| Compound | Space group | Case | Theory | Remark | Ionization potential [eV] | experiment |
|---|---|---|---|---|---|---|
| chalcopyrite GaCuSe₂ | I4̄2d | (110) face, d_slab = 7.9 Å | PBEsol+D3 | - | 5.13 | - |
| Zn₃MgSSe₃ | Cm | (010) face, d_slab = 6.0 Å | DFT (r2SCAN) | - | 6.21 | - |
| Cd₂BaCs₂O₄ | C2/m | (010) face, d_slab = 4.0 Å | DFT-LDA | - | 3.09 | - |
| ZrHf₂S₃Se₃ | P31m | 2D sheet, 2L | rVV10 | - | 5.94 | - |
| Cu₂O | Cmcm | (100) face, d_slab = 5.5 Å | DFT (PBEsol) | - | 4.75 | Cu2O (Pn-3m): ionisation energy = 5.15 eV (photoemission threshold) |
| YVO3 | Pnma | (100) surface, 5.6 Å film | hybrid DFT (HSE06) | - | 4.79 | - |
| Pb3CdSSe3 | Cm | (010) surface, 4.2 Å film | HLE16 | - | 6.00 | - |
| GeS | P3m1 | 2D sheet, 3L | HSEsol | doubtful | 6.66 | GeS (orthorhombic (GeS-type, Pnma)): ionisation energy = 5.7 eV (photoemission) |
| Ti₂Al₂BaO₈ | P3̄ | (101̄1) face, d_slab = 12.3 Å | DFT (PBEsol) | - | 6.56 | - |
| 15R-ZnS | - | (112̄0) face, d_slab = 5.7 Å | DFT (PBEsol) | - | 6.13 | ZnS (phase not stated): ionisation energy = 7.5 eV |
| Sn2TeSe6 | C2/m | sheet, 2 layers | r2SCAN+D3(BJ) | - | 5.69 | - |
| beta-NaFeO2-type ZnGeN₂ | - | (010) face, d_slab = 16.0 Å | DFT (PBEsol) | - | 6.07 | - |
| PdPt₃S₈ | R3̄m | 2D sheet, 1 monolayer | HLE17 | - | 7.85 | - |
| Sc₂S₃ | R3̄c | (101̄0) face, d_slab = 7.4 Å | EV93 | - | 6.13 | - |
| 2H-CdI₂ | - | 2D sheet, 4L | DFT-LDA | - | 6.34 | - |
| TlAsTe2 | R3m | (11-20) surface, 8.3 Å film | HSE03 | - | 4.88 | - |